Calculated properties

According to PET-OMAD-S (machine-learned potential), wurtzite GaAs has an atomic volume of 23 A^3/atom. As measured, GaAs (F-43m) has a volume of 22.59 Å³/atom (diffraction).
At the PET-OMat-S (machine-learned potential) level, MnB₄ [Pnnm, #58] (+3% equibiaxial strain in (100)) shows an atomic volume of 8 A^3/atom. In the lab, unstrained MnB4 (C2/m) shows a volume of 7.33 Å³/atom (diffraction).
At the PET-OMat-S (machine-learned potential) level, SrPdNiBiSb [P4/nmm, #129] shows an atomic volume of 23 A^3/atom.
At the r2SCAN level, Hf₂TaNbCr₈ [P4̄m2, #115] shows an atomic volume of 14 A^3/atom.
According to LDA, Cs₂RbNbOF₅ [I4mm, #107] (-1% equibiaxial strain in (100)) has an atomic volume of 19 A^3/atom.
According to PET-OMAD-S+D3(BJ) (machine-learned potential), C16H6N4O4 [P21] has an atomic volume of 10 A^3/atom. Measurements on it find a volume of 10.83 Å³/atom (100 K, diffraction).
According to r2SCAN+D3(BJ)-ATM, Hf₅C₄N [Immm, #71] has an atomic volume of 12 A^3/atom.
At the HSE06 level, Rb₃CrH₆ [Fm3̄m, #225] shows an atomic volume of 17 A^3/atom.